Zn2GeSiP4 (space group I-4, No. 82), Sn(Si) defect, 1 in every 4 substituted / DFT-PBEsol / energy of substitution 0.7 eV
CrCoB (space group Fmmm, No. 69) / HSE12 / near-Fermi-level density of states (DOS, window half-width ≈ 0.2 eV) 0.227 states/eV per atom / spin polarization near the Fermi level -14.30 % / largest local magnetic moment (spin contribution) 1.922 μB
VMnNi14 (space group P4/mmm), neutral H interstitial, 32-atom cell, from the pure elements / DFT-r2SCAN (remark: doubtful: it includes the strain energy of another functional's geometry) / defect formation enthalpy ΔHf 0.1 eV
Ti5VRh6 (space group Immm, No. 71), (010) slab, film thickness 10.3 Å / DFT-PBEsol / magnetic moment 0.1 Bohr magnetons per atom
Ti5Pt3 (space group Cmmm), neutral Ti vacancy (site 1 of 3), 32-atom cell / DFT-PBEsol / near-Fermi-level density of states (DOS, window half-width ≈ 0.4 eV) 1.272 states/eV per atom
Ba2SrS3 (space group Immm, No. 71), (010) slab, film thickness 9.3 Å / DFT-HSE06 / calculated bandgap energy 3.2 eV
Bi3InSe6 (space group Cmc2_1, No. 36), Cd(In) defect, 1 in every 4 substituted / BEEF-vdW (remark: doubtful: it includes the strain energy of another functional's geometry) / energy of substitution 0.8 eV
Mg3BN3 (space group P4/mmm, No. 123) / DFT-PBEsol / average volume per atom 11 Å³/atom; vs measured: Mg3BN3 (P63/mmc): volume 12.46 Å³/atom (diffraction)
Ba2CoN2, (001) film, thickness t ≈ 13 Å (ordered-cell indices), C substitution at the outermost N sites / DFT-r2SCAN / calculated Eg (direct) 0.707 eV
Mg3CdZn2Te6 (space group Cm, No. 8), Cd(Mg)× defect (site 3 of 3), supercell size: 36 atoms, reference: pure elements / DFT-r2SCAN / defect formation enthalpy ΔHf 1.0 eV
AgAl (space group P-3, No. 147), V(Al)× defect, supercell of 36 atoms / DFT-HSE06 / near-Fermi-level density of states (DOS, window half-width ≈ 0.4 eV) 0.221 states/eV per atom
CuClI (space group P-1, No. 2), (100) slab, film thickness 16.2 Å / MS-PBEl (remark: doubtful: it includes the strain energy of another functional's geometry) / surface energy 0.2 J/m2